With PET-OMat-S (machine-learned potential), we obtain for a neutral missing gallium atom (v(Ga)) in Y-Ga-Al compound YGaAl2 (No. 123) (32-site supercell, all Δμ = 0 relative to the elemental phases) a formation energy of 1.4 eV.
With BEEF-vdW, we obtain for Ta2VO6 (Cm) a largest spin moment on one atom of 2.345 μB.
Calculations on the Ta-Ru compound TaRu (No. 15) with rMS-RPBEl yield a density of states within about 0.4 eV of the Fermi level of 0.683 states/eV per atom.
With DFT (r2SCAN), we obtain for the (010) surface of MgZnS2 (magnesium zinc sulfide) (No. 62) (9.1-Å-thick slab) an electron affinity of 3.1 eV.
Calculations on Mg2SnZnO4 (magnesium tin zinc oxide) (No. 6) with MACE-MPA-0 (machine-learned potential) yield a shear modulus (Hill average) of 20.82 GPa, a Young's modulus (Hill average) of 57.04 GPa and a Poisson's ratio (Hill average) of 0.370.
With DFT (r2SCAN), we obtain for a neutral As vacancy (site 1 of 2) in B4PAs2Sb (Pmm2) (32-atom cell) a mean outward shift of the defect site's first shell of neighbours of 0.160 Å and a largest shift of a host atom of 0.233 Å.
Calculations on InAl4Sb5 (I-4) with PET-OMat-S (machine-learned potential) yield a formation energy of -0.1 eV/atom.
Calculations on the (010) surface of InGaAl3Sb5 (indium gallium aluminum antimonide) (No. 8) (6.6-Å-thick slab) with hybrid DFT (HSE06) yield an electron affinity of 4.6 eV.
With hybrid DFT (HSE06), we obtain for the (110) surface of Fr5Br2I3 (C2/m) (15.2 Å film) a surface energy of 0.2 J/m2.
Calculations on Ga substituting for Al in MnIr3Al2 (P-3m1) (1 in 12) with DFT (r2SCAN) yield a lattice constant a of 4.250 Å, a lattice constant c of 5.222 Å, a mean distance from the doped site to its 8 nearest neighbours of 2.610 Å and a change in volume per atom of 0.164 %.
With AM05, we obtain for the (010) surface of In2MnZr2S6 (indium manganese zirconium sulfide) (No. 12) (10.9-Å-thick slab) (remark: not the ground state) a largest spin moment on one atom of 4.420 μB.
Calculations on the (010) surface of RbBeCl3 (rubidium beryllium chloride) (No. 36) (13.7-Å-thick slab) with hybrid DFT (HSE06) yield a computed smallest direct gap of 6.412 eV.
Calculations on a substitutional carbon impurity at the nitrogen site (C(N)) in Mn3AuN (manganese gold nitride) (No. 221) (1 in every 8 substituted) with mTASK (remark: not the ground state) yield a density of states within about 0.4 eV of the Fermi level of 0.275 states/eV per atom, a spin polarisation near the Fermi level of -38.64 %, a net spin moment of the cell of 92.32 μB and a largest spin moment on one atom of 3.951 μB.
Calculations on a substitutional tin impurity at the antimony site (Sn(Sb)) (site 5 of 7) in In2Ga5Sb7 (indium gallium antimonide) (No. 1) (1 in every 14 substituted) with hybrid DFT (HSE06) yield a substitution energy of 1.0 eV.
Calculations on the (10-10) surface of 4H-SiC (10.7 Å thick hydrogen-passivated film) with DFT (r2SCAN) yield an electron affinity of 2.2 eV.
With MS1, we obtain for the (11-20) surface of BeZnS2 (beryllium zinc sulfide) (No. 8) (3.6-Å-thick slab) an electron affinity of 2.4 eV.
Calculations on a neutral missing platinum atom (v(Pt)) (8-fold site) in Ca2TaPt3Ge4 (calcium tantalum platinum germanide) (No. 115) (supercell size: 30 atoms) with DFT (r2SCAN) yield a mean outward shift of the defect site's first shell of neighbours of -0.023 Å and a largest shift of a host atom of 0.056 Å.
With rMS-RPBEl, we obtain for a neutral missing chlorine atom (v(Cl)) (site 1 of 3) in TiCl3 (titanium chloride) (No. 15) (32-atom supercell, Ti-rich conditions) (remark: doubtful: it includes the strain energy of another functional's geometry) a formation energy of 0.3 eV.
Calculations on a neutral missing sulfur atom (Va(S)) (3-fold site) in V4PdS8 (vanadium palladium sulfide) (No. 119) (supercell size: 26 atoms) with DFT (r2SCAN) (remark: doubtful: the cell, or its vacuum, may be too small for this result) yield a density of states within about 0.4 eV of the Fermi level of 0.711 states/eV per atom.
Calculations on CsLiTeCl6 (P312) with DFT-PBEsol yield a lowest optical phonon at the zone centre (negative if imaginary) of 38.02 cm⁻¹.
With hybrid DFT (HSE06), we obtain for a neutral rhodium-on-hafnium antisite (Rh(Hf)) in Hf-V-Rh compound Hf2V3Rh (No. 166) (24-site supercell, all Δμ = 0 relative to the elemental phases) (remark: doubtful: it includes the strain energy of another functional's geometry) a formation energy of 0.9 eV.
With v2-sregTM, we obtain for a neutral In-on-W antisite in Ti4WIn3 (P4/mmm) (32-atom cell) a density of states within about 0.4 eV of the Fermi level of 0.760 states/eV per atom.
Calculations on Hf4PdPtNi2Si4 (No. 6) with MACE-MPA-0 (machine-learned potential) yield a formation energy of -0.8 eV/atom.
With r²SCAN+D3(BJ)-ATM, we obtain for the (010) surface of SrMg2O3 (strontium magnesium oxide) (No. 71) (4.1-Å-thick slab) a surface energy of 1.2 J/m2.
With DFT (r2SCAN), we obtain for the (11-20) surface of CoPdCuSn (P3m1) (7.8 Å film) a magnetic moment of 0.5 μB/atom.
With DFT (r2SCAN), we obtain for a neutral rhodium-on-silicon antisite (Rh(Si)) in Mg3RhAl3Si2 (magnesium rhodium aluminum silicide) (No. 157) (supercell size: 54 atoms) (remark: doubtful) a density of states within about 0.4 eV of the Fermi level of 0.300 states/eV per atom.
With hybrid DFT (HSE06), we obtain for a substitutional antimony impurity at the ruthenium site (Sb(Ru)) in B2 RuSi (1 in every 16 substituted) a density of states within about 0.4 eV of the Fermi level of 0.198 states/eV per atom.
Calculations on InAl4As2Sb3 (Cm) with DFT-PBEsol (remark: doubtful) yield an electron effective mass of 0.25 m_e.
With DFT (r2SCAN), we obtain for NbAs (niobium arsenide) (No. 109) a lattice constant a of 3.459 Å and a lattice constant c of 11.76 Å. When it is measured, a = 3.454, c = 11.684 Å (tetragonal, powder, 300 K, synchrotron XRD).
With MS-PBEl, we obtain for the Ba-Ag-Zn compound BaAgZn2 (No. 166) (remark: doubtful: it includes the strain energy of another functional's geometry) a formation energy of -0.2 eV/atom.
With DFT-PBEsol, we obtain for the (11-20) surface of KClF2 (No. 166) (8.6-Å-thick slab) a surface energy of 0.2 J/m2.
Calculations on a neutral missing tungsten atom (v(W)) in WRu3Si2 (tungsten ruthenium silicide) (No. 123) (24-site supercell, all Δμ = 0 relative to the elemental phases) with BLYP (remark: doubtful: it includes the strain energy of another functional's geometry) yield a formation energy of 1.6 eV.